DFT results

## ZrSi2 (zirconium disilicide) (Cmcm)
revPBE results
cell volume per atom: 17 Å³/atom
observed: volume 16.79 Å³/atom (diffraction)

## O11 Pr2 Te4 (C2/c)
GGA-PBEsol results
cell volume per atom: 15 Å³/atom
observed: volume 14.89 Å³/atom (diffraction)

## Be2(BO3)(OH) (Pbca)
BLYP results
cell volume per atom: 9 Å³/atom
observed: volume 8.26 Å³/atom (diffraction)

## cubic BaTiO3 (Pm-3m)
vdW-DF2 results
cell volume per atom: 14 Å³/atom
observed: volume 12.86 Å³/atom (diffraction)

## LaCuOTe (P4/nmm)
RPBE results
cell volume per atom: 21 Å³/atom

## Cu1 Dy1 Ge1 (P63mc)
optB86b-vdW results
cell volume per atom: 19 Å³/atom

## AuGa2 (Fm-3m)
vdW-DF-cx results
cell volume per atom: 19 Å³/atom
observed: volume 18.57 Å³/atom (diffraction)

## KCu4AsS4 (P21)
r2SCANh results
cell volume per atom: 19 Å³/atom
observed: volume 19.65 Å³/atom (293 K, diffraction)

## La2O2Te (lanthanum oxytelluride) (I4/mmm)
HSE06+D3 results
cell volume per atom: 21 Å³/atom
observed: volume 22.13 Å³/atom (diffraction)

## zinc-blende GaSb (F-43m)
GGA-PBE results
cell volume per atom: 30 Å³/atom

## ilmenite nickel titanium oxide (R-3)
AM05 results
cell volume per atom: 10 Å³/atom
observed: volume 10.08 Å³/atom (diffraction)

## PrPt2 (Fd-3m)
r2SCAN+D3 results
cell volume per atom: 19 Å³/atom
observed: volume 19.09 Å³/atom (diffraction)